DFT results

- (10-12)-oriented SnCuTi surface (P6₃mc, hexagonal): r2SCAN+rVV10 γ_surf 1.54 J/m2
- In₃IrRh₂Zr₃ (P-6, hexagonal): LDA formation enthalpy -0.68 eV atom⁻¹
- (110)-oriented alpha-PbF₂ surface: r2SCAN+rVV10 γ_surf 0.46 J/m2
- (01-15)-oriented Al₂SrGe₂As₂ surface (R-3m, rhombohedral): r2SCAN+rVV10 E_vac − EF 3.68 eV
- Mg₃B₂O₂ (R-3m, rhombohedral): anisotropic Eliashberg theory in r2SCAN anisotropic Eliashberg Tc (r2SCAN, with any spin-orbit correction) 31.2 K
- YLaB₂O₆ (P2₁/c, monoclinic), temperature: 300: Boltzmann equation in PET-MAD, on a structure that the potential relaxed and DFT didn't proportion of lattice thermal conductivity due to interband phonon tunnelling at room temperature (Boltzmann transport, machine-learned interatomic potential) 45.86 %, τ_4ph⁻¹/τ_tot⁻¹ for heat-carrying phonons at room temperature (machine-learned potential, Boltzmann equation) 9.8 %, κ-weighted median phonon MFP (MLIP, BTE, 300 K) 2.1 nm, lattice thermal conductivity along the a axis at room temperature from the Boltzmann transport equation with a machine learning interatomic potential 1.25 W/m·K, b-axis lattice thermal conductivity at room temperature (machine-learned interatomic potential, phonon BTE) 1.25 W/m·K, κph ∥ c (300 K, BTE, ML potential) 1.09 W/m·K
- zinc blende AlP (F-43m, cubic): HSE calculated energy gap 2.29 eV; vs expt.: band gap 2.45 eV (300 K)
- BiPb₂AsF₄ (P3m1, trigonal): HSE calculated minimum direct band gap 1.37 eV
- Cd₄SeS₃ (P-43m, cubic): r²SCAN r2SCAN electronic dielectric constant 5.74
- Ga2SbP (I-42d): r²SCAN crystallographic density Dx 5.03 g/cm3, decomposition energy (negative if stable) 37 meV atom⁻¹, atomization energy per atom 3.25 eV atom⁻¹
- Be₃Ni₂Si (R-3m, rhombohedral): phonons alone in r2SCAN, at 300 K electron mean free path λ at room temperature (r2SCAN) 10.5 nm
- Nb₃LaS₆ (P6₃22, hexagonal), temperature: 300: Boltzmann equation in r2SCAN+rVV10 direction-averaged lattice contribution to the thermal conductivity at room temperature from Boltzmann transport theory at the r2SCAN level 7.76 W/m·K, lowest principal lattice thermal conductivity at room temperature from the phonon Boltzmann equation with r2SCAN force constants 4.18 W/m·K, max-to-min anisotropy ratio of the phonon thermal conductivity at room temperature from r²SCAN BTE calculations 2.29, r2SCAN Boltzmann-equation mean phonon linewidth relative to frequency at room temperature 0.53 %, wave-like tunneling fraction of the lattice thermal conductivity at room temperature from the Boltzmann transport equation with r2SCAN 1.48 %
- KVTeO6 (Cc): r2SCAN+U magnetic moment per atom 0.00 μ_B/atom
- (010)-oriented TiHfZn₂N₄ surface (Pc, monoclinic): r²SCAN valence band maximum below the vacuum level 4.67 eV
- Nb₄YbSr₂O₈Te (P2₁/m, monoclinic), temperature: 300: r²SCAN largest eigenvalue of κ_lat (r2SCAN, phonon BTE, T = 300 K) 11.70 W/m·K, isotropic average of the lattice thermal conductivity tensor at room temperature without isotopic disorder (phonon Boltzmann equation, r2SCAN meta-GGA) 8.37 W/m·K, four-phonon contribution to the total scattering rate of heat-carrying phonons at room temperature (BTE, r2SCAN) 4.8 %, mean free path above which phonons carry half of the heat at room temperature (Boltzmann transport, r²SCAN) 18.8 nm, lattice contribution to the thermal conductivity along a at room temperature (Boltzmann transport, r2SCAN functional) 11.70 W/m·K, lattice thermal cond. κ_latt ∥ b (T = 300 K, r2SCAN, Boltzmann eq.) 11.36 W/m·K
- TlLiTe₂ (I-42d, tetragonal): HSE calculated minimum direct band gap 1.37 eV
- Sn₂Be₃P₄Se (P1, triclinic): r²SCAN bulk modulus B 77 GPa
- SnCdSe₃ (C222₁, orthorhombic), wavelength: 470, thickness: 400, diameter: 20, bias: 0.8, gap: HSE06, bands: semilocal: AMSET (on r2SCAN's bands) electron drift mobility in the photodiode 153.7 cm²/Vs, mobility μp of holes in the photodiode material 11.1 cm²/Vs
- ZnBi₅PbLi₅Cl₂₄ (I-4, tetragonal): r2SCAN+rVV10 formation enthalpy -1.49 eV atom⁻¹
- NbTa₂Y₃O₁₂ (C2/c, monoclinic): r²SCAN ε∞ 4.35, lowest optical phonon frequency at Γ 55 1/cm, wavenumber of the highest vibrational mode at the Brillouin zone center with TO–LO splitting 833 1/cm, lowest polar transverse optical phonon frequency ωTO 148 1/cm, static birefringence Δn(0) 1.81
- SnZn₂N₃ (Cmc2₁, orthorhombic): r2SCAN+rVV10 formation enthalpy 0.07 eV atom⁻¹
- (100)-oriented AlPtSc surface (Pnma, orthorhombic): r²SCAN E_vac − EF 3.02 eV
- Pb2Pd3O9 (I23): r²SCAN shear modulus G 42 GPa, E-modulus 103 GPa
- AlGaAuCuTe₄ (I-4, tetragonal), temperature: 300: derived from AMSET without the carriers' screening of phonons (r2SCAN's bands fitted to HSE06's, with spin-orbit coupling), and from the phonons' Boltzmann equation (r2SCAN) peak p-type ZT at 900 K with the lattice thermal conductivity scaled from 300 K 2.27
- FeMn₃Ge₂ (Ibam, orthorhombic): r2SCAN, for the best-conducting or the mean polarisation (remark: above a zero of ε1 at 0.91 eV that is too damped to count) lowest plasmon energy (best-conducting or mean polarization) 17.62 eV
- Ge₂SiAs (R-3m, rhombohedral): r2SCAN+D4 largest eigenvalue of κ_lat (r2SCAN, phonon BTE, T = 300 K) 46.29 W/m·K
- Ta₂CuO₆ (C2/m, monoclinic): r2SCAN+U crystallographic density Dx 8.17 g/cm3, decomposition energy (negative if stable) 111 meV atom⁻¹
- Ca2V2O7 (C2/m): r2SCAN+U crystallographic density Dx 3.02 g/cm3, decomposition energy (negative if stable) -47 meV atom⁻¹
- Sn₂Te₃ (R-3m, rhombohedral), spin-orbit: if heavy: Eliashberg theory (on r2SCAN's linear response, with PBEsol's spin-orbit correction) r2SCAN logarithmically averaged phonon energy ħω_log, with the spin-orbit coupling correction if any 6.3 meV, r2SCAN London penetration depth λL in the clean limit, including any SOC correction 80 nm, r2SCAN superconducting coherence length in the clean limit, including any spin-orbit correction 130 nm, spread of the SC gap Δ(k) over the FS (r2SCAN, incl. any SOC correction) 36 %, product λ⟨ω²⟩ of EPC constant and mean square phonon frequency in r2SCAN, with any SOC correction 59 meV²
- Pt2ThS4 (I41/a): r²SCAN average volume per atom 20.3 Å³/atom
- ScMo(BO3)2 (R-3): HSE calculated energy gap 3.63 eV
- α-AlLiO₂ (R-3m, rhombohedral), temperature: 300: r²SCAN κph ∥ c (300 K, BTE, r2SCAN) 10.85 W/m·K; vs expt.: AlLiO2 (P41212): thermal conductivity 13.5 W/(m K) (300 K, experimental value quoted from Ortiz et al.)